Within DFT-HSE06, Pd5Al3 (space group Cmmm) is found to have a calculated energy band gap of 0.00 eV.

TlIBr₆ (space group R3̄m, #166) was studied in WC (remark: doubtful), where its harmonic average of the effective mass of holes over crystal directions equals 0.987 m_e.

Within DFT (LDA), PtPd2In (space group P4/mmm) is found to have a volume of 15.3 A^3/atom.

Within DFT-PBEsol, TaRu (space group P4/mmm, #123) (+1.5% strain along the [001] axis, no transverse cell relaxation) is found to have a reflectance at 589 nm of 54.12 %, a n at 589 nm of 4.384, an Im(ñ) at 589 nm of 3.039, a n at 193 nm of 1.252 and an Im(ñ) at 193 nm of 3.168.

SnO (space group Pmn2₁, #31) was studied in GAM (remark: doubtful: it includes the strain energy of another functional's geometry), where its formation energy per atom equals -1.13 eV per atom. In experiments on SnO (tetragonal, P4/nmm), the formation enthalpy is -286 kJ/mol.

Within WC, InScN₂ (space group P3m1, #156) (remark: doubtful: it includes the strain energy of another functional's geometry) is found to have a total energy with respect to the P3̄m1 configuration with 50% unlike-atom pairs of 16.59 meV atom⁻¹.

MnSe2 (space group P-3m1) (spins up-up-down) was studied in r2SCAN+rVV10, where its net spin moment equals 0.35 μ_B/atom. As measured, MnSe2 (P-3m1) has a saturation moment per atom of 1.3 μB (monolayer, film, approximate, MBE-grown on GaSe-seeded GaAs).

Within DFT-HSE06, Mn₂FePd₉ (space group P3̄m1, #164) is found to have a volume of 14.9 A^3/atom.

NaBaHgBi (space group F-43m) (+1.5% biaxial strain in the (111) plane, other dimensions held) was studied in DFT-HSE06, where its mean nearest-neighbour distance equals 3.515 Å, its minimum distance from Ba to its nearest neighbors equals 3.555 Å and its d_max from Ba to its first coordination shell equals 3.570 Å.

MnAl₂PbO₆ (space group R3, #146) was studied in DFT (LDA) (remark: not the ground state), where its net spin moment equals 0.30 μ_B/atom.

Within DFT (LDA), YTlSe₂ (space group R3̄m, #166) (cell parameters taken from ScTlSe₂) (remark: doubtful: the gap is so narrow that the bands may be crossed or inverted) is found to have a calculated direct band gap of 1.403 eV.

Within SOGGA, HfSSe (space group P2, #3) (remark: doubtful: it includes the strain energy of another functional's geometry) is found to have a formation energy per atom of -0.99 eV per atom.

Hg₂Tl₄SeS (space group P2/m, #10) was studied in MACE-MPA-0 (machine-learned potential) (remark: doubtful: it relaxed to a cell whose proportions differ from the given one's by over 8%; without LO-TO splitting), where its highest-frequency Γ mode without LO–TO splitting equals 176 cm^-1.

CaGaAlSe₂TeS (space group P1, #1) was studied in PET-OMAD-S+D3(BJ) (machine-learned potential), where its VRH shear modulus G equals 16.81 GPa, its E_Hill equals 42.91 GPa, its ν (Hill average) equals 0.277, its aggregate compressional wave velocity VP equals 3.512 km s⁻¹, its transverse acoustic velocity vT in polycrystalline form equals 1.952 km s⁻¹ and its ΘD (elastic) equals 223.0 K.

Within SCAN, BaIn2O4 (space group I4/mmm) is found to have a calculated energy band gap of 1.44 eV. In the lab, BaIn2O4 (monoclinic, P21/c) shows a band gap of 2.8 eV (powder, diffuse reflectance).

AlIn₂GaN₄ (space group I4̄, #82) was studied in DFT-r2SCAN, where its calculated direct band gap equals 1.363 eV.

Within BEEF-vdW, FeIr3 (space group Pm-3m) (+1.6% uniaxial strain along [001], other dimensions held) is found to have a N(E) within ~0.4 eV of EF of 1.132 states/eV per atom, a maximum local spin moment of 2.763 μB, an energy relative to the unstrained structure of 4.438 meV atom⁻¹ and a tension-positive uniaxial stress of 6.346 GPa.

Au (+1.5% isotropic strain within the (111) plane) was studied in DFT-HSE06, where its volume equals 17.7 A^3/atom. When unstrained Au (Fm-3m) is measured, the volume is 16.96 Å³/atom (diffraction).

Ag₃Cu₂NiIn₂ (space group R3m, #160) (pressurized to 10 GPa) was studied in DFT-r2SCAN, where its volume equals 14.9 A^3/atom.

Ti2Fe7 (space group Fmmm) was studied in DFT-PBEsol, where its volume equals 11.9 A^3/atom.

Al3Se2S (space group P3m1) (at 3 GPa) was studied in DFT (LDA), where its volume equals 21.6 A^3/atom.

Sr₂SH₂ (space group P3̄m1, #164) ([11̄00]–[0001] shear strain: +4.5%) was studied in vdW-DF-cx, where its calculated energy band gap equals 1.88 eV.

Within r2SCAN+rVV10, C₄H₁₂Ag₂N₄O₈Pt (space group P2₁/c, #14) is found to have a calculated energy band gap of 1.90 eV.

TiZnIn (space group P6₃/mmc, #194) was studied in PBEsol+SOC, where its N(E) within ~0.2 eV of EF equals 0.557 states/eV per atom.